DFT results

tin titanium oxide Sn₂TiO₄ in P4₂/mbc, Te at the Sn position (Te_{Sn}), 1/8 substitution; PBE0-1/3; computed widest band gap in the vicinity of the Fermi level 2.051 eV; computed energy separation between the highest filled and lowest empty states 2.051 eV [experiment: Sn2TiO4 (P42/mbc): optical gap = 1.5 eV (roughly, the onset of the photovoltage, at an unstated temperature, by surface photovoltage spectroscopy, on a powder)]
strontium stannate in Imma, Pt at the Sn position (Pt_{Sn}), 1/6 substitution; HISS+SOC; computed widest band gap in the vicinity of the Fermi level 4.371 eV; computed energy separation between the highest filled and lowest empty states 4.371 eV [experiment: undoped SrSnO3 (orthorhombic perovskite, Pnma): band gap = 4.27 eV (indirect)]
AgAlSe2 in P3m1; HSE06; computed widest band gap in the vicinity of the Fermi level 1.881 eV; computed energy separation between the highest filled and lowest empty states 1.881 eV [experiment: AgAlSe2 (I-42d): band gap = 2.55 eV]
BaBS₃ in P1; RS-DDH; computed widest band gap in the vicinity of the Fermi level 3.239 eV; computed energy separation between the highest filled and lowest empty states 3.239 eV
Li2BaGeO4 in I-42m, Ga substituting for Ge, 12.5% Ga; HSE12; computed widest band gap in the vicinity of the Fermi level 5.222 eV; total spin magnetic moment of the cell 1 Bohr magnetons; maximum local spin moment 0.202 Bohr magnetons
potassium cadmium nitride K₂CdN₁₂ in C2/m, neutral O at an interstitial site (Oᵢ), 45-atom supercell; PBEsol; computed widest band gap in the vicinity of the Fermi level 2.159 eV; computed energy separation between the highest filled and lowest empty states 0.416 eV
Ga₈Se₃S₅ in P3m1, neutral S vacancy defect (Vac_{S}) (site 2 of 5), 48-atom supercell; DD-r2SCANH; computed widest band gap in the vicinity of the Fermi level 1.442 eV; computed energy separation between the highest filled and lowest empty states 1.442 eV
Ga4P3As in R3m, neutral P-on-As antisite (site 1 of 2), 48-atom cell; TASK; computed widest band gap in the vicinity of the Fermi level 2.206 eV; computed energy separation between the highest filled and lowest empty states 2.206 eV [experiment: GaP0.75As0.25 (alloy, F-43m): band gap = 2.12 eV (300 K, indirect, single-crystal epitaxial film, optical measurement)]